Simulation summary

At the r2SCAN level, Hf2Zr2N3 (R3m) shows a unit cell dimension a of 3.207 Å, a lattice parameter c of 31.84 Å, a D_calc of 10.22 g/cc, a mean NN distance of 2.259 Å, a minimum first-shell coordination distance d_min of N of 2.220 Å and a longest N–X distance (X = first-shell neighbor) of 2.300 Å.
At the r2SCAN level, Nb5Ni (Cmmm) shows a unit cell dimension a of 4.570 Å, a b-axis length of 13.31 Å, a lattice parameter c of 3.299 Å, a D_calc of 8.659 g/cc, a mean NN distance of 2.721 Å and a minimum first-shell coordination distance d_min of Nb of 2.720 Å.
According to r2SCAN, CZGS (Ama2) has a unit cell dimension a of 7.715 Å, a b-axis length of 7.476 Å, a lattice parameter c of 10.47 Å, a D_calc of 4.328 g/cc, a mean NN distance of 2.257 Å and a minimum first-shell coordination distance d_min of S of 2.219 Å. Experimentally, Cu2ZnGeS4 (tetragonal) has a density of 4.3561 g/cm³ (from lattice parameters, X-ray).
At the PBEsol level, diiron silicide (P-3m1) ((0001) in-plane biaxial strain of +0.5%) shows a unit cell dimension a of 3.904 Å, a lattice parameter c of 4.763 Å, a D_calc of 7.384 g/cc, a mean NN distance of 2.363 Å, a minimum first-shell coordination distance d_min of Fe of 2.354 Å and a longest Fe–X distance (X = first-shell neighbor) of 2.411 Å. In experiments on unstrained Fe2Si (P-3m1), a = 3.978, c = 5.069 Å (single crystal, single-crystal X-ray diffraction). In experiments on unstrained Fe2Si (phase not stated), the density is 7 g/cm³.